Calculated properties

| formula | space group | case | theory | remark | result | lab value |
|---|---|---|---|---|---|---|
| Rb4AlGa3Si2Ge2 | Imm2 | - | HSE06 hybrid DFT | - | cell volume per atom 30.2 A^3/atom | - |
| Li2PbGeS4 | I-42m, tetragonal | +1.2% uniaxial deformation along [001] | r2SCAN meta-GGA | - | cell volume per atom 21.0 A^3/atom | - |
| ZrTiSe2Te2 | P3m1, trigonal | +1% strain along the [11-20] axis, no transverse cell relaxation | r2SCAN+D3(BJ) | without LO-TO splitting | ω_max(Γ) 279 cm⁻¹ | - |
| GaAlO3 | Cm | - | DFT (PBEsol) | doubtful: it relaxed to a cell whose proportions differ from the given one's by over 8% | ⟨ε_∞⟩ 2.941; static refractive index n(0) averaged over directions 1.715 | - |
| CaGa2Se4 | P-42m | - | DFT (PBEsol) | doubtful | m_h* (harmonic average over directions) 1.119 mₑ | - |
| AuPd | Pmmn, orthorhombic | in the unit cell of AuCu | r2SCAN meta-GGA | - | D(E) averaged from about 0.2 eV below to about 0.2 eV above E_F 0.709 states/eV per atom; average v_F 4.271 10⁵ m/s | - |
| Mg3Zn3SSe2Te3 | Pm, monoclinic | - | r2SCAN meta-GGA | - | highest Gamma-point phonon wavenumber of the calculated cell 316.5 cm⁻¹; energy of mixing ΔE_mix (reference states: Zn6SSe2Te3 and Mg6SSe2Te3, both in space group Pm) 15.59 meV atom⁻¹ | - |
| Hf2PtS6 | P-3m1, trigonal | - | rVV10 | - | cell volume per atom 21.6 A^3/atom | - |
| BaRh2Ge2 | I4/mmm, tetragonal | - | WC | - | D(E) averaged from about 0.2 eV below to about 0.2 eV above E_F 0.289 states/eV per atom | - |
| ZnS | P42/mnm | - | PET-OMat-S (machine-learned potential) | - | average lattice thermal conductivity at room temperature 14.32 W/mK; lattice contribution to the thermal conductivity normal to the c axis at room temperature 12.78 W/mK; lattice thermal conductivity in the c direction at room temperature 17.40 W/mK; average κ_L at room temperature (isotopically pure) 14.96 W/mK | ZnS (phase not stated): thermal conductivity 26.5 W/(m K) (273 K); ZnS (wurtzite, P63mc): thermal conductivity 27 W/(m K) (in the basal plane); ZnS (zincblende, F-43m): thermal conductivity 0.26 W/(cm K) (300 K) |
| FePdRhGe | F-43m, cubic | - | DFT (PBEsol) | without LO-TO splitting | ω_max(Γ) 202 cm⁻¹ | - |
| Al2NP | P3m1, trigonal | - | r2SCAN meta-GGA | - | enthalpy of formation -0.86 eV/atom | - |
| Hf2TiS3Se2Te | Cm | - | r2SCAN+D3(BJ) | - | enthalpy of formation -1.50 eV/atom | - |
| Cs2OsO2F4 | C2/m, monoclinic | -1.2% uniaxial deformation along [001] | r2SCAN meta-GGA | - | distance from oxygen to the furthest atom in its first coordination sphere 1.737 angstrom; average lateral strain 0.294 % | - |
| CsKAgF5 | Pmmm | - | DFT-LDA | - | compression modulus 30 GPa | - |
| NaInO2 (sodium indate) | R-3m, rhombohedral | - | TASK | - | calculated lowest direct band-gap energy E_dir 3.983 eV | band gap 3.9 eV (rhombohedral delafossite, powder, diffuse reflectance spectroscopy) |
| Ti3Au | P4/mmm, tetragonal | ε_biax = +2% in the (001) plane, all other strains zero | PET-OMAD-S (machine-learned potential) | without LO-TO splitting | ω_max(Γ) 242 cm⁻¹ | - |
| ordered Sn0.5Si2.5P4 | Pm, monoclinic | - | mTASK | doubtful: the cells may differ in a second way, such as a distortion that only some of them made, so their differences needn't come from the stated change | m_h* (harmonic average over directions) 0.802 mₑ | - |
| ordered In0.5Al0.5Se | R3m, rhombohedral | - | DFT (PBEsol) | - | cell volume per atom 22.6 A^3/atom | - |
| NbMo5W2 | P-4m2, tetragonal | - | r2SCAN meta-GGA | - | D_calc 12.03 g/cm3; average nearest-neighbor distance 2.599 angstrom; lattice constant a 5.063 angstrom; c-axis lattice parameter 5.063 angstrom; average bond length from Nb to its 14 closest atoms 2.943 angstrom; average bond length from Mo to its 14 closest atoms 2.942 angstrom | - |
| ZrCu2Ga | Fm-3m, cubic | -0.75% uniaxial deformation along [111] | SevenNet-0 (machine-learned potential) | without LO-TO splitting | ω_max(Γ) 175 cm⁻¹ | - |
| NiCu3Ag2 | P-3m1, trigonal | - | HSE06 hybrid DFT | - | compression modulus 118 GPa | - |
| Mg2C3 (dimagnesium tricarbide) | C2/m, monoclinic | -1.5% isotropic strain within the (100) plane | r2SCAN+rVV10 | - | total energy per atom referenced to zero strain 2.560 meV atom⁻¹; average in-plane stress (σ_xx + σ_yy)/2 (tensile > 0) -2.488 GPa | - |
| CaGe | Cmcm, orthorhombic | -1.5% isotropic strain within the (001) plane | HSE06 hybrid DFT | - | lowest ω_opt(Γ) (< 0 if imaginary) 93.51 cm⁻¹ | - |
| Ta4Ge3P | C2 | - | OFR2 | doubtful: the cell and its end members may not have kept one structure | energy of mixing ΔE_mix (reference states: TaGe and TaP, both in space group I41md) 3.241 meV atom⁻¹ | - |
| ZrV4W | F-43m, cubic | - | r2SCAN meta-GGA | doubtful | ρ(300 K) 141.0 μΩ-cm | - |
| Mg2SeTe | P3m1 | -1% biaxial strain in the (0001) plane | CHGNet 0.3.0 (machine-learned potential) | - | cell volume per atom 30.3 A^3/atom | - |
| BiSc2AlN4 | Pmmm, orthorhombic | - | DFT (PBEsol) | - | enthalpy of formation -0.98 eV/atom | - |
| AgPt | P4/mmm, tetragonal | superlattice period 3 + 3 | DFT (PBEsol) | - | ab-plane electron-phonon resistivity at room temperature 11.88 μΩ-cm; c-axis electron-phonon resistivity at room temperature 20.21 μΩ-cm; electron-phonon mass enhancement parameter λ 0.397; mean free path l_e of conduction electrons at room temperature 8.825 nm | - |
| CaMg2AsBi | P3m1 | - | B3PW91 | - | calculated E_g 1.58 eV | - |
| AlHf4N4 | I4/m | at 8 GPa | DFT (PBEsol) | - | D(E) averaged from about 0.2 eV below to about 0.2 eV above E_F 0.392 states/eV per atom | - |
| Be2Sn2P3Bi | C2, monoclinic | - | HSE06 hybrid DFT | - | enthalpy of formation -0.13 eV/atom | - |